DFT results

alpha-AlC2Ti3 | r2SCAN | highest mode slope 3.6 cm-1/GPa | highest mode Gruneisen parameter 0.91 | least Gruneisen parameter of modes from 50 cm-1 0.91 | bulk modulus 168 GPa [lab value: bulk modulus = 156 GPa (MAX phase)]
O9P2VZn2 [I4cm] | r²SCAN+U | highest mode slope 9.2 cm-1/GPa | highest mode Gruneisen parameter 0.57 | bulk modulus 78 GPa
Br4S9V4 [P4/nmm] | r²SCAN+rVV10 | highest mode slope 1.7 cm-1/GPa | highest mode Gruneisen parameter 0.05 | least Gruneisen parameter of modes from 50 cm-1 -0.1 | bulk modulus 17 GPa
tetradymite (Bi2STe2) | r²SCAN+rVV10 | highest mode slope -0.2 cm-1/GPa | highest mode Gruneisen parameter -0.03 | least Gruneisen parameter of modes from 50 cm-1 -0.03 | bulk modulus 28 GPa
scheelite-type MoO4Sr | r2SCAN | highest mode slope 3.4 cm-1/GPa | highest mode Gruneisen parameter 0.27 | least Gruneisen parameter of modes from 50 cm-1 -0.44 | bulk modulus 73 GPa [lab value: bulk modulus = 73 GPa]
BaNb7O9 [P4/mmm] | r2SCAN | highest mode slope 4.1 cm-1/GPa | highest mode Gruneisen parameter 1.54 | least Gruneisen parameter of modes from 50 cm-1 -0.57 | bulk modulus 213 GPa
tetragonal PbTiO3 [P4mm] | r2SCAN | highest mode slope -21.9 cm-1/GPa | highest mode Gruneisen parameter -1.22 | least Gruneisen parameter of modes from 50 cm-1 -1.7 | bulk modulus 41 GPa [lab value: bulk modulus = 82.4 GPa (tetragonal perovskite, 298 K, Birch-Murnaghan fit with K0' fixed at 4, high-pressure X-ray diffraction)]
alpha-N5P3 [C2/c] | r2SCAN | highest mode slope 11.4 cm-1/GPa | highest mode Gruneisen parameter 1.22 | bulk modulus 150 GPa [lab value: N5P3 (Imm2): bulk modulus = 116 GPa (powder, synchrotron XRD in a diamond anvil cell to 32.6 GPa)]
CDy2Fe2Si2 [C2/m] | r2SCAN | highest mode slope 5.1 cm-1/GPa | highest mode Gruneisen parameter 0.66 | least Gruneisen parameter of modes from 50 cm-1 0.66 | bulk modulus 108 GPa
BaB6 [Pm-3m] | r2SCAN | highest mode slope 10.9 cm-1/GPa | highest mode Gruneisen parameter 1.47 | least Gruneisen parameter of modes from 50 cm-1 0.21 | bulk modulus 150 GPa
Sb3Se8V [R-3m] | r²SCAN+rVV10 | highest mode slope 2.3 cm-1/GPa | highest mode Gruneisen parameter 0.23 | least Gruneisen parameter of modes from 50 cm-1 -0.6 | bulk modulus 26 GPa
Bi5O12Y3 [I-43m] | r2SCAN | highest mode slope 4.4 cm-1/GPa | highest mode Gruneisen parameter 0.48 | least Gruneisen parameter of modes from 50 cm-1 0.46 | bulk modulus 70 GPa
Sc2S3 [Fddd] | r2SCAN | highest mode slope 4.6 cm-1/GPa | highest mode Gruneisen parameter 0.75 | least Gruneisen parameter of modes from 50 cm-1 0.4 | bulk modulus 61 GPa
AuPO4 [C2/c] | r2SCAN | highest mode slope 3.2 cm-1/GPa | highest mode Gruneisen parameter 0.07 | least Gruneisen parameter of modes from 50 cm-1 -0.8 | bulk modulus 25 GPa
B24CMg2 [P-4n2] | r2SCAN | highest mode slope 6.0 cm-1/GPa | highest mode Gruneisen parameter 1.15 | least Gruneisen parameter of modes from 50 cm-1 0.5 | bulk modulus 215 GPa
HO4PSn [P2_1/c] | r²SCAN+rVV10 | highest mode slope -80.4 cm-1/GPa | highest mode Gruneisen parameter -0.80 | bulk modulus 30 GPa
PtSn4 [Ccce] | r2SCAN | highest mode slope 4.0 cm-1/GPa | highest mode Gruneisen parameter 1.80 | least Gruneisen parameter of modes from 50 cm-1 0.8 | bulk modulus 70 GPa
Cu7Mn [Fm-3m] | r2SCAN | highest mode slope 3.8 cm-1/GPa | highest mode Gruneisen parameter 2.04 | least Gruneisen parameter of modes from 50 cm-1 1.6 | bulk modulus 148 GPa
GePtSe [Pca2_1] | r2SCAN | highest mode slope 2.8 cm-1/GPa | highest mode Gruneisen parameter 1.42 | least Gruneisen parameter of modes from 50 cm-1 0.7 | bulk modulus 134 GPa
alpha-GeO3Sr | r2SCAN | highest mode slope 6.9 cm-1/GPa | highest mode Gruneisen parameter 0.53 | least Gruneisen parameter of modes from 50 cm-1 0.07 | bulk modulus 68 GPa [lab value: GeO3Sr (Pm-3m): bulk modulus = 203 GPa (powder, synchrotron X-ray diffraction at 22-55 GPa)]
Fe2Ni [Cmcm] | r2SCAN | highest mode slope 3.2 cm-1/GPa | highest mode Gruneisen parameter 1.85 | least Gruneisen parameter of modes from 50 cm-1 1.12 | bulk modulus 185 GPa [lab value: Fe2Ni (alloy, Fm-3m): bulk modulus = 101.6 GPa (298 K, adiabatic)]
B2FeMo2 [P4/mbm] | r2SCAN | highest mode slope 3.5 cm-1/GPa | highest mode Gruneisen parameter 1.37 | least Gruneisen parameter of modes from 50 cm-1 1.35 | bulk modulus 286 GPa
tiemannite (HgSe) | r²SCAN+rVV10 | highest mode slope 5.7 cm-1/GPa | highest mode Gruneisen parameter 2.50 | least Gruneisen parameter of modes from 50 cm-1 2.5 | bulk modulus 54 GPa [lab value: bulk modulus = 50 GPa (zincblende)]
BaIn2Ir [Cmcm] | r2SCAN | highest mode slope 2.0 cm-1/GPa | highest mode Gruneisen parameter 0.60 | least Gruneisen parameter of modes from 50 cm-1 0.3 | bulk modulus 45 GPa